First-principles data

[r2SCAN+D3(BJ)-ATM] InRu4Nb3 [R-3m, No. 166], -1.5% biaxial strain in the (0001) plane: density of states within about 0.2 eV of the Fermi level = 0.973 states/eV per atom, energy relative to the unstrained cell = 8.272 meV/atom, mean in-plane stress, positive in tension = -5.734 GPa
[hybrid DFT (HSE06)] Sn2InLa6 [P-62m, No. 189]: density of states within about 0.2 eV of the Fermi level = 0.923 states/eV per atom
[rSCAN] Pt6GeSi2 [Fmmm, No. 69]: density of states within about 0.2 eV of the Fermi level = 0.248 states/eV per atom
[DFT (r2SCAN)] Pd5Cu [Cmmm]: density of states within about 0.2 eV of the Fermi level = 1.279 states/eV per atom
[DFT (r2SCAN)] ZrAl3-type InPd3 [I4/mmm, No. 139], +0.5% biaxial strain in the (001) plane (remark: doubtful: the average over energy may be far from the value at the Fermi level itself, and can even change the other way): density of states within about 0.2 eV of the Fermi level = 0.345 states/eV per atom
[DFT (LDA)] Ga2La [P6/mmm, No. 191], +2% uniaxial strain along [1-100]: density of states within about 0.2 eV of the Fermi level = 0.602 states/eV per atom, mean Fermi velocity = 4.242 10⁵ m/s, energy relative to the unstrained cell = 4.198 meV/atom, uniaxial stress, positive in tension = 2.919 GPa
[hybrid DFT (HSE06)] SbInPAs [R3m], at 1 GPa: density of states within about 0.2 eV of the Fermi level = 0.103 states/eV per atom
[DFT (LDA)] Pd6AuCr [P4/mmm, No. 123] (remark: not the ground state): density of states within about 0.2 eV of the Fermi level = 1.410 states/eV per atom, spin polarisation near the Fermi level = 40.17 %, largest spin moment on one atom = 2.332 μB
[DFT (PBEsol)] NbMo7 [P4/mmm], +3.6% shear strain between [100] and [001]: density of states within about 0.2 eV of the Fermi level = 0.544 states/eV per atom, energy relative to the unstrained cell = 6.527 meV/atom, shear stress = 3.725 GPa
[DFT (PBEsol)] TiRu5Al4 [P4/mmm], at 2.5 GPa: density of states within about 0.2 eV of the Fermi level = 0.747 states/eV per atom
[BEEF-vdW] Mo2ZrSe4Te2 [Cm, No. 8]: density of states within about 0.2 eV of the Fermi level = 0.508 states/eV per atom
[DFT (PBEsol)] CoHf2 [I4/mcm, No. 140], on the lattice of Ta2Co: density of states within about 0.2 eV of the Fermi level = 1.202 states/eV per atom, shear modulus (Hill average) = 28.84 GPa, Young's modulus (Hill average) = 83.01 GPa, elastic constant C11 = 279.2 GPa, elastic constant C12 = 247.0 GPa, elastic constant C13 = 181.7 GPa
[DFT (PBEsol)] In2Sb5 [R-3m] (remark: doubtful): density of states within about 0.2 eV of the Fermi level = 0.520 states/eV per atom
[rev-vdW-DF2] tin diselenide [R-3m, No. 166], +1% uniaxial strain along [11-20]: density of states within about 0.2 eV of the Fermi level = 0.202 states/eV per atom, mean Fermi velocity = 2.414 10⁵ m/s, energy relative to the unstrained cell = 0.682 meV/atom, uniaxial stress, positive in tension = 0.782 GPa
[DFT (PBEsol)] Sc4RuCu2Zn [R-3m]: density of states within about 0.2 eV of the Fermi level = 0.695 states/eV per atom, shear modulus (Hill average) = 43.97 GPa, Young's modulus (Hill average) = 115.8 GPa, elastic constant C11 = 170.2 GPa, elastic constant C12 = 80.71 GPa, elastic constant C13 = 65.83 GPa
[TPSS] rhodium [Fm-3m, No. 225]: density of states within about 0.2 eV of the Fermi level = 1.317 states/eV per atom, mean Fermi velocity = 6.073 10⁵ m/s
[DFT (PBEsol)] MoLa4SbSe2 [P2/m, No. 10]: density of states within about 0.2 eV of the Fermi level = 0.658 states/eV per atom, spin polarisation near the Fermi level = -64.49 %, shear modulus (Hill average) = 27.43 GPa, Young's modulus (Hill average) = 71.42 GPa, largest spin moment on one atom = 0.774 μB, Poisson's ratio (Hill average) = 0.302
[vdW-DF3-opt1] Pt3Nb [I4/mmm, No. 139]: density of states within about 0.2 eV of the Fermi level = 0.529 states/eV per atom, mean Fermi velocity = 4.575 10⁵ m/s
[hybrid DFT (HSE06)] B2 PdCu [Pm-3m]: density of states within about 0.2 eV of the Fermi level = 0.205 states/eV per atom, mean Fermi velocity = 10.02 10⁵ m/s
[HISS] Ni4PtFeMn4 [P4/m, No. 83] (remark: doubtful: it relaxed to a cell whose proportions differ from the given one's by over 8%): density of states within about 0.2 eV of the Fermi level = 0.247 states/eV per atom, spin polarisation near the Fermi level = 1.51 %, largest spin moment on one atom = 4.293 μB
[LDA (VWN)] Ta2CSeTe [P3m1, No. 156]: density of states within about 0.2 eV of the Fermi level = 0.189 states/eV per atom
[DFT (r2SCAN)] HfGe [Immm, No. 71]: density of states within about 0.2 eV of the Fermi level = 0.762 states/eV per atom, mean Fermi velocity = 4.197 10⁵ m/s, shear modulus (Hill average) = 60.30 GPa, Young's modulus (Hill average) = 156.3 GPa, Poisson's ratio (Hill average) = 0.296, longitudinal speed of sound in a polycrystal = 4.349 km/s
[optPBE-vdW] PdV5Nb3 [Imm2, No. 44]: density of states within about 0.2 eV of the Fermi level = 1.048 states/eV per atom
[DFT (PBEsol)] Ti2InAl [P4/mmm], +1.6% biaxial strain in the (100) plane: density of states within about 0.2 eV of the Fermi level = 0.844 states/eV per atom, mean Fermi velocity = 3.089 10⁵ m/s, energy relative to the unstrained cell = 6.187 meV/atom, mean in-plane stress, positive in tension = 3.435 GPa
[DFT (r2SCAN)] lead iron tantalate [P4/mmm, No. 123], -2.4% biaxial strain in the (110) plane (remark: not the ground state): density of states within about 0.2 eV of the Fermi level = 0.093 states/eV per atom, spin polarisation near the Fermi level = -54.14 %, largest spin moment on one atom = 4.069 μB, energy relative to the unstrained cell = 15.62 meV/atom, mean in-plane stress, positive in tension = -8.113 GPa [experiment: unstrained Pb2FeTaO6 (alloy, R3m): ordered moment = 3.08 μB (for Fe, 10 K, neutron powder diffraction)]
[rMS-RPBEl] Ga2ZnCuRh4 [P4/mmm, No. 123]: density of states within about 0.2 eV of the Fermi level = 0.581 states/eV per atom
[AM05] Ni2MnMo [I4/mmm, No. 139]: density of states within about 0.2 eV of the Fermi level = 0.845 states/eV per atom, mean Fermi velocity = 3.024 10⁵ m/s, spin polarisation near the Fermi level = -18.70 %, largest spin moment on one atom = 1.895 μB
[DFT (PBEsol)] InNi6Mn [P4/mmm, No. 123]: density of states within about 0.2 eV of the Fermi level = 1.042 states/eV per atom, spin polarisation near the Fermi level = -10.24 %, largest spin moment on one atom = 3.043 μB
[DFT (r2SCAN)] TaNbInSi [P-3m1]: density of states within about 0.2 eV of the Fermi level = 0.576 states/eV per atom, shear modulus (Hill average) = 60.32 GPa, Young's modulus (Hill average) = 156.4 GPa, elastic constant C11 = 178.9 GPa, elastic constant C12 = 82.95 GPa, elastic constant C13 = 115.1 GPa
[DFT (LDA)] CoRh2Si [I4/mmm, No. 139]: density of states within about 0.2 eV of the Fermi level = 1.019 states/eV per atom, mean Fermi velocity = 2.583 10⁵ m/s, spin polarisation near the Fermi level = -19.31 %, shear modulus (Hill average) = 94.31 GPa, Young's modulus (Hill average) = 253.1 GPa, elastic constant C11 = 322.8 GPa
[WC] ZnTi2Te4 [C2/m]: density of states within about 0.2 eV of the Fermi level = 0.822 states/eV per atom
[r2SCAN+rVV10] FeCrV2 [Fm-3m, No. 225], +4.5% shear strain between [110] and [001]: density of states within about 0.2 eV of the Fermi level = 0.320 states/eV per atom, mean Fermi velocity = 3.305 10⁵ m/s